Simulation summary

zinc-blende AlN, (110) facet, 10.8 Å film; r²SCAN; calculated Eg (direct) 3.364 eV; vs measured: AlN (F-43m): smallest direct gap = 5.93 eV (film, spectroscopic ellipsometry)
Sc3Ga2Al3N8 (Pm); r²SCAN; formation energy from the elements -1.45 eV atom⁻¹
zinc-blende SiGe (F-43m); GFN1-xTB (tight binding); max. Γ phonon freq. (computed cell) 331.9 cm⁻¹
C54 TiSi₂, titanium-site molybdenum, 1 in 12; r²SCAN (remark: doubtful: it includes the strain energy of another functional's geometry); energy of substitution 0.18 eV
VS₂ (P3̄m1), 2D sheet, 2 layers; PBE+D3(BJ); density of states N(E) averaged over approximately EF ± 0.2 eV 0.697 states/eV per atom
Mo₄SSe₃Te₄ (Pm), neutral selenium-site vacancy (site 3 of 3), 24-atom cell, from the pure elements; LDA; ΔEf 3.46 eV
GeSi2N4 (I-42d), neutral Si-on-Ge antisite, 28-atom cell; GFN1-xTB (tight binding); calculated max. energy gap near EF 3.370 eV; calculated E_LUMO − E_HOMO 3.370 eV
Sn₃SiGe₄ (P3m1); GGA-PBE; lattice parameter a 4.286 angstrom; unit-cell parameter c 14.05 angstrom
Ba₃HfTi₂O₉ (Pmm2), oxygen-site chlorine (site 5 of 6), 1 in 18; r²SCAN; lattice parameter a 4.031 angstrom; lattice parameter b 12.07 angstrom; unit-cell parameter c 4.425 angstrom; mean dopant-site bond length (CN = 2) 2.469 angstrom; lattice volume change on a per-atom basis 6.262 %
Ga3AlAs4 (Cm), (010) surface, 4.1 Å film; GGA-PBE; ionization energy 5.57 eV
Cu2Sb-type MnAlGe, (100) facet, 3.8 Å film; GGA-PBEsol; density of states N(E) averaged over approximately EF ± 0.2 eV 0.807 states/eV per atom; spin polarization near EF -35.96 %; maximum site-projected spin moment 2.787 μ_B
H₄SnN₂F₂ (C2/m); LDA (remark: doubtful: it includes the strain energy of another functional's geometry); formation energy from the elements -1.22 eV atom⁻¹
Mg3Zn2O5 (I4/mmm); GGA-PBEsol; lattice parameter a 2.997 angstrom; unit-cell parameter c 21.17 angstrom
IrCoNiAl₃ (P4mm); PW91; density of states N(E) averaged over approximately EF ± 0.4 eV 0.389 states/eV per atom; spin polarization near EF 11.16 %; maximum site-projected spin moment 0.478 μ_B
MgCdZn2O4 (R3m), N substituting for O (next to 4 Zn), under +0.75% of biaxial strain in the (0001) plane (on the ordered crystal's own axes), 6.25% N; GGA-PBE; net spin magnetic moment per cell 1 μ_B; maximum site-projected spin moment 0.373 μ_B
IrAgSi₂ (Pmn2₁), (100) facet, 7.1 Å film; r²SCAN (remark: doubtful); work function Φ 4.70 eV
rock-salt ZrN (Fm3̄m), (001) facet, 9.2 Å film; GGA-PBEsol (remark: doubtful: it includes the strain energy of another functional's geometry); E_surf 1.68 J/m2
In₄GaAlSb₆ (Pm), neutral antimony-site vacancy (next to 1 Al, 1 Ga and 2 In), 24-atom cell, from the pure elements; LAK (remark: doubtful: it includes the strain energy of another functional's geometry); ΔEf 2.48 eV
PtNiGe (Pmmn); GGA-PBEsol; lattice parameter a 2.796 angstrom; lattice parameter b 3.679 angstrom; unit-cell parameter c 7.971 angstrom
CdS (P3̄m1), cadmium-site zinc, 1 in 18; r²SCAN (remark: doubtful: it includes the strain energy of another functional's geometry); energy of substitution 0.31 eV
low quartz (SiO₂), oxygen-site fluorine, 5.56% F; GGA-PBEsol; mean dopant-site bond length (CN = 2) 2.099 angstrom; lattice volume change on a per-atom basis 5.494 %
3R-NbS₂, 2D sheet, 1 layer; PBE+D3(BJ); cleavage energy Ecl 0.55 J/m2
Cd3SSeTe (Cm); GGA-PBE; formation energy from the elements -0.55 eV atom⁻¹
CuIn2O4 (Fd-3m), neutral In interstitial, 28-atom cell; LDA (remark: doubtful); density of states N(E) averaged over approximately EF ± 0.4 eV 0.215 states/eV per atom; spin polarization near EF -51.70 %